1. As$_{2}$La$_{3}$Sb in P$\bar{3}$m1, trigonal: DFT-PBEsol (remark: without LO-TO splitting) highest zone-center phonon 176 cm-1
2. B11 AgTi in P4/nmm, tetragonal: DFT-PBEsol density of states within about 0.2 eV of the Fermi level 0.464 states/eV per atom, mean Fermi velocity 3.967 10⁵ m/s
3. Se$_{2}$Te in R$\bar{3}$m, rhombohedral: HSE06+D3 volume 28.2 Å³/atom
4. AgAuGa$_{4}$In$_{2}$La$_{2}$ in C2, monoclinic: hybrid DFT (HSE06) volume 22.3 Å³/atom
5. F$_{4}$H$_{2}$K$_{2}$MgZn in I4/mmm, tetragonal: r²SCAN+D4 hole mass (harmonic mean over directions) 2.954 m_e, highest zone-centre vibration of the computed cell 1763 cm⁻¹
6. AgNaO$_{2}$ in C2/c, monoclinic: AK13 hole mass (harmonic mean over directions) 3.105 m_e
7. GaAl2N3 in Cmc21: GW (G₀W₀@r²SCAN) theoretical band gap 5.33 eV [experiment: GaAl2N3 (alloy, P63mc): band gap 4.87 eV (film, optical transmittance and reflectance)]
8. Ni$_{2}$RhTa in I$\bar{4}$m2, tetragonal: DFT (LDA) (remark: doubtful: it includes the strain energy of another functional's geometry) formation energy -0.42 eV/atom